We ran DFT-HSE06 on HfSiO4 in P-3m1 and found that its computed smallest direct gap is 5.336 eV. We ran SevenNet-l3i5 (machine-learned potential) on Mg2SnSiN4 in C2, monoclinic (+3.6% biaxial strain in (001), no Poisson relaxation) and found that its energy relative to the unstrained cell is 32.65 meV/atom and its mean in-plane stress, positive in tension is 10.85 GPa. We ran DFT-PBEsol on V2STe2 in P-6m2 (spins ferromagnetic) and found that its net magnetic moment is 0.2 μB per atom. When Na3V6N11 in P4bm, tetragonal is calculated with r²SCAN+rVV10, the volume is 14 Å³ per atom. Measurements on ZnIn2Se4 (I-42m) find a band gap of 2.0 eV (film, 295 K, optical absorption). When zinc indium selenide in I-42m, tetragonal (fixed CdIn2Se4 cell) is calculated with DFT-PBE, the computed smallest direct gap is 0.801 eV. We ran PET-OMat-S (machine-learned potential) on LiMgPtSn in F-43m, cubic and found that its longitudinal speed of sound in a polycrystal is 3.934 km/s, its transverse speed of sound in a polycrystal is 2.036 km/s and its elastic Debye temperature is 263.7 K. When NaCl-type yttrium monosulphide is calculated with DFT-PBEsol (remark: without LO-TO splitting), the highest zone-center phonon frequency is 300 cm⁻¹. When Zr2CoCu in Pm, monoclinic is calculated with DFT-PBEsol, the formation energy is -0.3 eV per atom. When hexagonal tungsten monocarbide is calculated with revPBE, the density of states within about 0.2 eV of the Fermi level is 0.143 states/eV per atom. We ran DFT-PBE on cotunnite-type barium dihydride and found that its computed band gap is 2.8 eV. When MnNi2Ge2 in Cmcm, orthorhombic (under +1.8% shear between [010] and [100]) is calculated with DFT-PBE, the mean distance to the nearest neighbour is 2.400 Å, the shortest distance from Ni to its first shell of neighbours is 2.338 Å and the longest distance from Ni to its first shell of neighbours is 2.769 Å. We ran HSE06@PBE on lutetium(III) fluoride in P-3c1, trigonal and found that its computed smallest direct gap is 10.82 eV. We ran vdW-DF2 on SrCaTi2O6 in I-42m, tetragonal (under +1.5% shear between [100] and [001]) and found that its computed band gap is 2.3 eV. When HgGa5 in P-6m2, hexagonal is calculated with revTPSS, the density of states within about 0.2 eV of the Fermi level is 0.345 states/eV per atom. When Nb5Al2C3 in R-3m, rhombohedral (+0.75% (0001) biaxial strain) is calculated with DFT-PBEsol, the density of states within about 0.2 eV of the Fermi level is 0.320 states/eV per atom and the mean in-plane stress, positive in tension is 2.824 GPa. Measurements on Fe (Im-3m) find a volume of 11.77 Å³/atom (300 K, diffraction). We ran WC on alpha-elemental iron and found that its volume is 11 Å³ per atom. When VCr2AlO6 in R3, rhombohedral (+1% (0001) biaxial strain) is calculated with SevenNet-0+D3(BJ) (machine-learned potential) (remark: not the ground state), the volume is 10 Å³ per atom. When Cd3S2Se in P3m1, trigonal is calculated with DFT-PBEsol, the volume is 26 Å³ per atom. We ran RPBE on a 2D sheet of NbWS2Se2 (strained -0.75% along both in-plane axes) and found that its density of states within about 0.2 eV of the Fermi level is 0.548 states/eV per atom. We ran PBE+U on Gd2Mo4Si3C3 in Cmcm, orthorhombic and found that its largest spin moment on one atom is 6.890 μB. Measurements on ZnSiO3 (phase not stated) find a formation enthalpy of -306.95 kcal/mol (298 K). When zinc metasilicate in Pnma, orthorhombic is calculated with MACE-MPA-0 (machine-learned potential), the formation energy is -2.1 eV per atom. When ordered Cd0.5Hg0.5Te in R3m, rhombohedral (-0.5% uniaxial deformation along [1-100]) is calculated with PET-OMat-S (machine-learned potential), the volume is 37 Å³ per atom. We ran GFN1-xTB (tight binding) on ordered Ge0.5Si2.5N4 in I-4, tetragonal and found that its volume is 11 Å³ per atom. We ran DFT-r2SCAN on BaCuV2F11 in I4/m and found that its net magnetic moment is 0.2 μB per atom. When SiPd (Pnma) is measured, the volume is 14.65 Å³/atom (diffraction). We ran DFT-PBE on SiPd in F-43m, cubic and found that its volume is 20 Å³ per atom. We ran DFT-r2SCAN on NbW3O8 in Cmmm, orthorhombic (fixed NbV3O8 cell) and found that its density of states within about 0.4 eV of the Fermi level is 0.345 states/eV per atom. When ordered Ga1.5Al0.5O3 in Cm, monoclinic (under +1.5% shear between [100] and [010]) is calculated with DFT-PBE (remark: doubtful), the hole mass (harmonic mean over directions) is 3.382 m_e. We ran MACE-MPA-0+D3(BJ) (machine-learned potential) on CsSnI2Br in P4/mmm, tetragonal (+2.4% (001) biaxial strain) and found that its volume is 46 Å³ per atom. When Sr2RuNbO6 in P4/mmm, tetragonal is calculated with SevenNet-0 (machine-learned potential), the volume is 13 Å³ per atom. We ran HSE06@PBE on Ba2AlTaO6 in P4/mmm (+1% biaxial strain in the (100) plane) and found that its computed smallest direct gap is 3.200 eV. When TaSiC2 in R3m, rhombohedral is calculated with PET-OMat-S (machine-learned potential), the bulk modulus is 193 GPa. We ran DFT-PBEsol on Y3Al2InN6 in P31m and found that its elastic constant C13 is 109.3 GPa, its elastic constant C33 is 166.2 GPa, its elastic constant C44 is 44.28 GPa, its Poisson's ratio (Hill average) is 0.352, its longitudinal speed of sound in a polycrystal is 6.280 km/s and its transverse speed of sound in a polycrystal is 3.003 km/s.